K4InTaCl12 (R-3m), +1.5% biaxial strain in the (0001) plane / DFT (PBEsol) / volume: 29 Å³ per atom
osbornite (TiN), -0.75% isotropic strain within the (110) plane / MEAM (force field) / volume: 9 Å³ per atom; vs observed: unstrained TiN (Fm-3m): volume 9.51 Å³/atom (diffraction)
Sb2Te3 (R-3m) / PBE+D2 / volume: 32 Å³ per atom; vs observed: volume 31.97 Å³/atom (302 K, diffraction)
rutile WO2 / DFT (PBE) / volume: 11 Å³ per atom; vs observed: WO2 (P21/c): volume 11.09 Å³/atom (diffraction)